With LDA, we obtain for VFeSb in F-43m (under 2.5 GPa pressure) a lowest ω_opt(Γ) (< 0 if imaginary) of 234.1 cm-1. Calculations on YCd5 in F-43m with r²SCAN+SOC yield a volume per atom of 23.1 Å^3/atom. With HISS, we obtain for SrBi2O4 in C2/m a calculated smallest valence-to-conduction band gap at the same k-point of 3.297 eV. With r2SCAN, we obtain for LuTaO4 in I4_1/a a harmonic average of the effective mass of holes over crystal directions of 2.018 m_e and a ΔE relative to C2/c of 10.45 meV/atom. With r2SCAN, we obtain for CaPdAg4 in F-43m an electron-phonon coupling strength λ of 0.369 and an average distance an electron travels between collisions at 300 K of 10.53 nm. Calculations on V2Pt in Fmmm with r2SCAN yield a density ρ of 11.78 g cm⁻³, an average distance from each atom to its closest neighbor of 2.657 angstrom, a unit cell dimension a of 3.653 angstrom, a b of 3.859 angstrom, a lattice constant c of 11.88 angstrom and a mean bond length between the Pt site and its 12 nearest neighbours of 2.701 angstrom. Calculations on TiTa3 in C2/m with optB86b-vdW yield an electronic density of states near the Fermi level (within about 0.4 eV) of 1.512 states/eV per atom. With r2SCAN, we obtain for Hf2Ge in I4/mcm a room-temperature resistivity of 22.9 uOhm cm. Experimentally, it has a resistivity of 40 μΩ cm (polycrystal, 293 K, four-probe).